Measurements on WS2 (P63/mmc) at ambient pressure find a band gap of 1.35 eV (indirect, bulk). Within PBEsol, 1T-tungsten disulphide (at 1 GPa) is found to have a computed band gap of 0.00 eV.
Sn3CdO4 in C2/m was studied in rev-vdW-DF2, where its volume per atom equals 16.5 Å3/atom.
Experiment gives Ni3Fe (Pm-3m) a volume of 11.14 Å³/atom (diffraction). Within PBEsol, L12 Ni3Fe is found to have a volume per atom of 10.6 Å3/atom.
HfTiZr2O8 in C222 was studied in AM05, where its volume per atom equals 13.5 Å3/atom.
CdI2-type hafnium diselenide (+3% shear strain between [11-20] and [0001]) was studied in optB88-vdW (remark: without LO-TO splitting), where its highest phonon wavenumber at q = 0 (without LO–TO splitting) equals 219 cm-1.
Within PBEsol, CaCuAlSb2 in P3m1 (+0.75% biaxial strain in the (0001) plane) is found to have a volume per atom of 25.5 Å3/atom.
Sr3HfTiO7 in I4mm (+2% biaxial strain in the (110) plane) was studied in optB88-vdW, where its computed lowest direct band-gap energy E_dir equals 2.096 eV.
Experiment gives TiO2 (P42/mnm) a volume of 10.39 Å³/atom (diffraction). Within PW91, fluorite titania is found to have a volume per atom of 9.4 Å3/atom.
Within PBE, ZrSn2HfO8 in I-4 (remark: doubtful) is found to have a harmonic mean of the directional hole effective masses of 2.250 m_e.
Sr2HfSnO6 in P4/m was studied in MACE-MPA-0 (machine-learned potential), where its Voigt–Reuss–Hill shear modulus equals 89.64 GPa, its polycrystalline Young's modulus (Hill) equals 222.9 GPa, its second-order elastic constant C11 equals 240.3 GPa, its second-order elastic constant C12 equals 87.20 GPa, its second-order elastic constant C13 equals 87.72 GPa and its second-order elastic constant C33 equals 304.5 GPa.
V2TaMoO8 in Cmmm was studied in PBE, where its DOS near E_F (about ±0.4 eV) equals 0.477 states/eV per atom, its electron spin polarization in an energy window around E_F equals 73.71 % and its maximum local spin moment equals 1.522 μ_B.
Cr3NaN in P-4m2 was studied in PET-OMat-S (machine-learned potential) (remark: doubtful), where its ΔH_f equals 0.39 eV/atom.
B2 WMo (started as CsCl type) was studied in AM05, where its ΔH_f equals -0.01 eV/atom.
In the lab, AlN (P63mc) shows a volume of 10.43 Å³/atom (diffraction). cubic aluminum nitride in F-43m was studied in BLYP, where its volume per atom equals 11.0 Å3/atom.
Experimentally, CaMg2Sb2 (P-3m1) has a density of 3.95 g/cm³ (Al2CaSi2 type, direct density measurement) and a = 4.66, c = 7.58 Å (Al2CaSi2 type, X-ray diffraction). Within PBEsol, CaMg2Sb2 in P-3m1 is found to have a ρ_calc of 3.960 g/cm³, a mean nearest-neighbour distance of 2.920 Å, a lattice constant a of 4.643 Å, a lattice parameter c of 7.461 Å and a Sb-site bond length averaged over the 7 nearest neighbours of 3.019 Å.
MgSn5O6 in Cm was studied in r2SCAN+rVV10, where its computed lowest direct band-gap energy E_dir equals 1.446 eV.
Cd2SSe in R-3m was studied in revPBE (remark: doubtful), where its DOS near E_F (about ±0.2 eV) equals 0.096 states/eV per atom.
LiInOTe in Pmm2 (-1.6% biaxial strain in the (001) plane) was studied in LDA, where its volume per atom equals 20.1 Å3/atom.
Within rVV10, Ru5Ni2Pt in Pm (at 6 GPa) is found to have a DOS near E_F (about ±0.2 eV) of 1.284 states/eV per atom.
WZrSe4 in P-6m2 was studied in PBE+D3(BJ), where its ρ_calc equals 7.439 g/cm³, its mean nearest-neighbour distance equals 2.615 Å, its lattice constant a equals 3.460 Å, its lattice parameter c equals 12.73 Å and its Zr-site bond length averaged over the 6 nearest neighbours equals 2.656 Å.
Experimentally, unstrained NiP2 (C2/c) has an optical gap of 0.73 eV (300 K, direct). monoclinic nickel diphosphide in C2/c (+0.8% biaxial strain in the (100) plane) was studied in HSEsol (remark: doubtful: the k-points may have missed a band edge, or a crossing of bands), where its computed band gap equals 1.11 eV.
Within r2SCAN, H2CdSnO4 in Pm is found to have a computed band gap of 1.66 eV.
Within PET-MAD-S 1.6 (machine-learned potential), Sc2CS in R3m (on the lattice of Ga2CS) is found to have a softest optical mode frequency at q = 0 (negative if unstable) of -96.98 cm-1.
TiPd3 in Pm-3m (on the lattice of TiRh3) was studied in PBEsol, where its softest optical mode frequency at q = 0 (negative if unstable) equals 161.2 cm-1.